Ag2P2O7 in C2/m, no. 12, +3.38% shear deformation between [001] and [010] by r2SCAN+D4 => strain energy 1.989 meV/atom, σ_shear 1.478 GPa
NaAuGeSe2 in P2/c, no. 13 by DFT (r2SCAN) (remark: without LO-TO splitting) => ω_max(Γ) 244 cm⁻¹
Cd5HgSe4Te2 in P3m1, no. 156, under uniaxial strain of +1.5% in the [11-20] direction by Stillinger-Weber (force field) => average volume per atom 30 Å3/atom
SrScPt2Ga2 in P-3m1 by DFT-PBEsol => D(E) averaged from about 0.2 eV below to about 0.2 eV above EF 0.575 states/eV per atom, G_Hill 30.10 GPa, VRH-averaged elastic modulus E 80.90 GPa, second-order elastic constant C11 171.8 GPa, second-order elastic constant C12 101.8 GPa, second-order elastic constant C13 47.36 GPa
KCO3 in R-3c by DFT (r2SCAN) => E_f -1.4 eV per atom
BeMgCd2Se4 in P-42m, no. 111 by DFT-PBEsol => average volume per atom 24 Å3/atom
Hf4AgSnN2 in P-6m2, no. 187 by OFR2 => D(E) averaged from about 0.2 eV below to about 0.2 eV above EF 0.377 states/eV per atom
Ni2Ga2Pb in P-3m1, no. 164 by DFT (LDA) => theoretical E_gap 0.0 eV
ScCu5S in P4/mmm, no. 123 by SevenNet-l3i5 (machine-learned potential) (remark: without LO-TO splitting) => ω_max(Γ) 270 cm⁻¹
H3SBr in R3m, no. 160, uniaxial [1-100] strain of +3%, laterally clamped by r2SCAN+D3(BJ) (remark: doubtful: it relaxed to a cell whose proportions differ from the given one's by over 8%) => strain energy 1.590 meV/atom, applied uniaxial stress (σ > 0 for tension) 1.082 GPa
LaNiAs in P63/mmc by hybrid DFT (HSE06) => average volume per atom 20 Å3/atom
GaAlAs2 in P21/m, no. 11 by DFT-PBEsol => E_f -0.2 eV per atom
RhPdZnAl in P4mm, no. 99, under uniaxial strain of +1.5% in the [110] direction by DFT-PBEsol => lowest ω_opt(Γ) (< 0 if imaginary) 119.8 cm⁻¹
SiGe in P3m1, no. 156 by PET-OMAD-S (machine-learned potential) (remark: without LO-TO splitting) => ω_max(Γ) 402 cm⁻¹; vs experimental value: Si0.5Ge0.5 (diamond-type random alloy, Fd-3m): highest zone-centre phonon = 490 cm⁻¹ (film, 300 K, Raman scattering)
H5NBr2 in Imm2, no. 44 by DFT (LDA) => lowest ω_opt(Γ) (< 0 if imaginary) 59.84 cm⁻¹
PdIn2 in I4/mcm, no. 140, under biaxial strain of -0.8% in the (100) plane by DFT (r2SCAN) => c-axis length 5.657 angstrom, mass per unit volume 9.139 g/cm³, avg. NN distance rNN 2.825 angstrom, shortest bond length from In to its first coordination sphere 2.825 angstrom, largest In–ligand distance in the first coordination shell 3.591 angstrom, out-of-plane strain ε⊥ for the (100) orientation 0.889 %
Ba3ZnO4 in Cmmm, no. 65 by HLE17 (remark: doubtful) => hole effective mass (harmonic mean over directions) 1.040 m_e
MgTl2SiSe4 in I-42m, no. 121 by GLLB-SC => CBM effective mass 0.35 m_e
TlKHgTe in F-43m, no. 216 by hybrid DFT (HSE06) => theoretical Eg^dir 1.727 eV
9R-BaRuO3 in R-3m, no. 166 by PET-MAD-S 1.6 (machine-learned potential) (remark: without LO-TO splitting) => ω_max(Γ) 619 cm⁻¹; vs experimental value: highest zone-centre phonon = 625 cm⁻¹ (9-layer polytype, single crystal, 300 K, Raman scattering)
Pt2CuAl in P4/mmm by DFT (LDA) => D(E) averaged from about 0.4 eV below to about 0.4 eV above EF 0.209 states/eV per atom
Sc3ZrAs2 in P-4m2 by DFT-PBEsol => D(E) averaged from about 0.2 eV below to about 0.2 eV above EF 0.834 states/eV per atom, G_Hill 55.56 GPa, VRH-averaged elastic modulus E 140.2 GPa, second-order elastic constant C11 148.3 GPa, second-order elastic constant C12 63.20 GPa, second-order elastic constant C13 64.06 GPa
AgCu2In in Ama2 by PET-MAD-S 1.6 (machine-learned potential) (remark: without LO-TO splitting) => ω_max(Γ) 196 cm⁻¹
B4N2PAs in R3m, no. 160, under uniaxial strain of -1.5% in the [0001] direction by DFT (r2SCAN) => average volume per atom 9 Å3/atom